Co2FeGa [Fm-3m]; DFT-PBEsol; density of states within about 0.2 eV of the Fermi level: 0.292 states/eV per atom; mean Fermi velocity: 5.829 10⁵ m/s; spin polarisation near the Fermi level: 48.55 %; shear modulus (Hill average): 97.54 GPa; Young's modulus (Hill average): 254.3 GPa; elastic constant C11: 285.3 GPa
FeF2 [P42/mnm], -1% uniaxial strain along [110]; DFT-PBEsol (remark: not the ground state); density of states within about 0.2 eV of the Fermi level: 0.594 states/eV per atom; spin polarisation near the Fermi level: -100 %; largest spin moment on one atom: 3.668 μB; energy relative to the unstrained cell: 0.854 meV/atom; uniaxial stress, positive in tension: -1.736 GPa [experiment: unstrained FeF2 (rutile, P42/mnm): ordered moment 4.05 μB (powder, for Fe, neutron diffraction)]
intermetallic Ag6InSn [P4/mmm], (100) plane strained biaxially by +2%; r²SCAN+D3(BJ) (remark: doubtful); density of states within about 0.2 eV of the Fermi level: 0.250 states/eV per atom
Ga2SeTe2 [R3m], at the lattice parameters of Sb2SeTe2; SCAN; density of states within about 0.2 eV of the Fermi level: 0.509 states/eV per atom
ReMoSSe3 [P3m1]; DFT-r2SCAN; density of states within about 0.2 eV of the Fermi level: 0.389 states/eV per atom; spin polarisation near the Fermi level: 69.69 %
Co2NiSn2S2 [C2/m], -0.75% biaxial strain in the (001) plane; DFT-PBE; density of states within about 0.2 eV of the Fermi level: 0.592 states/eV per atom; spin polarisation near the Fermi level: 6.11 %; largest spin moment on one atom: 0.605 μB; energy relative to the unstrained cell: 1.137 meV/atom; mean in-plane stress, positive in tension: -1.099 GPa
Ni2GeSi [Pmc21], -1% biaxial strain in the (010) plane; DFT-PBEsol; density of states within about 0.2 eV of the Fermi level: 0.286 states/eV per atom; energy relative to the unstrained cell: 2.220 meV/atom; mean in-plane stress, positive in tension: -2.912 GPa
AuSbPCl [P3m1]; PBE+D3(BJ) (remark: doubtful); density of states within about 0.2 eV of the Fermi level: 0.370 states/eV per atom
CaLa2BiO6 [R-3]; r²SCAN+rVV10; density of states within about 0.2 eV of the Fermi level: 0.480 states/eV per atom
VReS2Te2 [P-6m2]; DFT-PBE; density of states within about 0.2 eV of the Fermi level: 0.526 states/eV per atom
LiMo3Se6 (lithium molybdenum selenide) [P-3m1]; GFN1-xTB (tight binding) (remark: doubtful: it relaxed to a cell whose proportions differ from the given one's by over 8%); density of states within about 0.2 eV of the Fermi level: 0.696 states/eV per atom; shear modulus (Hill average): 24.55 GPa; Young's modulus (Hill average): 63.72 GPa; elastic constant C11: 87.23 GPa; elastic constant C12: 24.02 GPa; elastic constant C13: 37.89 GPa
Pd2Si (palladium silicide) [P6_3/mmc], under 3 GPa; DFT (LDA); density of states within about 0.2 eV of the Fermi level: 0.451 states/eV per atom
WMoO2S2 [P-6m2]; DFT-PBE; density of states within about 0.2 eV of the Fermi level: 0.115 states/eV per atom
TlGaSSe [P4/mmm]; DFT-PBE; density of states within about 0.2 eV of the Fermi level: 0.438 states/eV per atom; mean Fermi velocity: 8.441 10⁵ m/s
SnSSe [R3m]; DFT-r2SCAN; density of states within about 0.2 eV of the Fermi level: 0.278 states/eV per atom; mean Fermi velocity: 5.189 10⁵ m/s
intermetallic NiZnInBi [P3m1], (0001) plane strained biaxially by +1.5%; DFT-PBE; density of states within about 0.2 eV of the Fermi level: 0.399 states/eV per atom; mean Fermi velocity: 8.012 10⁵ m/s